1. Mg₃Al₂O₆ in R3m, pressure: 12 GPa: GGA-PBEsol volume 9.8 Å^3/atom
2. SiMoN₂F₄ in Amm2: PBE+D3(BJ) volume 14.5 Å^3/atom
3. CdIn₂SnO₆ in P6̄m2: MACE-MPA-0 (machine-learned potential) volume 14.4 Å^3/atom
4. GaP (gallium(III) phosphide): PBE+D4 volume 20.2 Å^3/atom [experimental value: volume 20.24 Å³/atom (diffraction)]
5. InGa3Te4 in P3m1: PBE+D3(BJ) volume 31.1 Å^3/atom
6. ordered CdSe₀.₇₅Te₀.₂₅ in P3m1, (0001)-plane biaxial strain: +1.2%: bond-order (force field) volume 29.5 Å^3/atom
7. FeRhNi₂ in Pmm2: MACE-MPA-0 (machine-learned potential) volume 12.2 Å^3/atom
8. Mg2PtHg in P63/mmc: PET-OMAD-S (machine-learned potential) volume 19.2 Å^3/atom